According to r²SCAN, W7Mo (R-3m, rhombohedral) has a net magnetic moment μ of 0.00 μB per atom.
Experiment gives SrSnO3 (Pnma) a volume of 13.13 Å³/atom (diffraction). According to r²SCAN, orthorhombic strontium stannate (Pnma, orthorhombic) has a volume per atom of 13.3 Å³ per atom.
At the HSE06+D3 level, Th3Ni3Sb4 (I-43d, cubic) shows a net magnetic moment μ of 0.00 μB per atom.
According to r2SCAN+rVV10, a (210)-oriented Sc2Au2Sn surface (P4/mbm, tetragonal) has a work function Φ of 4.40 eV.